DFT results

W2TiSe4Te2 [P3m1] was studied in PBEsol+DMFT, where its highest long-lived on-site d-electron moment in the paramagnetic (PM) phase equals 0.221 μ_B, its maximum short-time (τ = 0) d-shell moment equals 1.633 μ_B and its mass enhancement factor equals 1.128. Within PBEsol, PdHgCu3 [C2/c] is found to have a mean atomic volume of 13.7 Å^3/atom. Within WC, Rh7Zn [Fm-3m] is found to have a mean atomic volume of 13.6 Å^3/atom. ordered PtTe0.5Se0.5 [P4/mmm] was studied in HSE06, where its calculated energy band gap equals 0.00 eV. Within SevenNet-l3i5+D3(BJ) (machine-learned potential), beta-NaFeO2-type zinc germanium nitride (+0.75% axial strain in the [100] direction) is found to have a strain energy per atom of 0.469 meV per atom and a σ (uniaxial, tension positive) of 1.749 GPa. Fe4PtNi [Cmmm] (biaxial ε_∥ = -1.6%, (001) plane) was studied in PBEsol, where its mean atomic volume equals 11.8 Å^3/atom. PbSrSc4O8 [P-31m] was studied in r2SCAN, where its E_f equals -3.11 eV atom⁻¹. Within BEEF-vdW, ordered Rb0.5K2.5As [P3m1] is found to have an E_f of -0.33 eV atom⁻¹. Within B3LYP, ordered Zn0.5Hg0.5Se [P21/m] is found to have a calculated minimum direct band gap of 1.523 eV. YMnRh2 [P4/mmm] was studied in SCAN, where its calculated energy band gap equals 0.00 eV. W2MoSe3STe2 [P1] (ordered, space group Cm, 42% unlike pairs) was studied in evGW0@r2SCAN, where its calculated energy band gap equals 1.37 eV. Ti2GeAs3 [P-4m2] was studied in PBEsol, where its mean atomic volume equals 16.3 Å^3/atom. KBa2O6Br [R-3] was studied in revTPSS, where its average electron effective mass equals 0.64 m₀. Within PBEsol, Mg2Pb2S2TeSe [Pm] is found to have a median optical excitation energy of 3.912 eV. Within MACE-MPA-0 (machine-learned potential), Hf6IrCo [I4/mmm] is found to have a G_VRH of 42.37 GPa, an E_VRH of 114.5 GPa, an elastic stiffness constant C11 of 179.7 GPa, an elastic stiffness constant C12 of 107.2 GPa, an elastic stiffness constant C13 of 108.7 GPa and an elastic stiffness constant C33 of 154.2 GPa. HfVS3Te [P3m1] was studied in r2SCAN+rVV10, where its volumetric mass density equals 5.550 g/cc, its mean distance to the closest neighbouring atom equals 2.511 Å, its lattice parameter along the a axis equals 3.570 Å, its c-axis lattice parameter equals 12.29 Å and its ⟨d⟩ from the V site to its 3 NNs equals 2.352 Å. Within rev-vdW-DF2, TaCoSe5 [Cmcm] (+0.75% axial strain in the [100] direction) is found to have a calculated energy band gap of 0.00 eV. SrMoAsO2 [P4/mmm] was studied in WC, where its calculated energy band gap equals 0.00 eV. Pt [Fm-3m] was studied in r2SCAN, where its elastic stiffness constant C44 equals 62.80 GPa, its Poisson's ratio ν_H in the Hill approximation equals 0.406, its longitudinal wave speed c_L in a polycrystal equals 4.052 km s⁻¹, its transverse acoustic velocity v_T in polycrystalline form equals 1.609 km s⁻¹ and its Debye temperature from elastic constants equals 218.4 K. Experimentally, it has a C44 of 76.5 GPa (single crystal, 300 K), a Poisson's ratio of 0.39 (fcc, 293 K), a longitudinal speed of sound of 4.08 km/s (polycrystal), a transverse speed of sound of 1.67 km/s (polycrystal, 293 K) and a Debye temperature of 226 K (from elastic constants, from elastic moduli). CdAg5Zn2 [I4/mmm] was studied in WC, where its calculated energy band gap equals 0.00 eV. Pd7AgCuSn3 [Imm2] was studied in HISS, where its density of states within about 0.4 eV of the Fermi energy equals 0.275 states/eV per atom. Hf3InN [Pm-3m] was studied in PET-OMAD-S (machine-learned potential), where its lowest zone-center optical phonon frequency (negative if imaginary) equals 129.4 1/cm. C5H10CdN4O4S2 [P212121] (at p = 2 GPa) was studied in HSE06+D3(BJ), where its calculated minimum direct band gap equals 5.335 eV. Within PBEsol, PdIn [Pm-3m] (biaxial ε_∥ = +3%, (111) plane) is found to have a mean atomic volume of 17.7 Å^3/atom.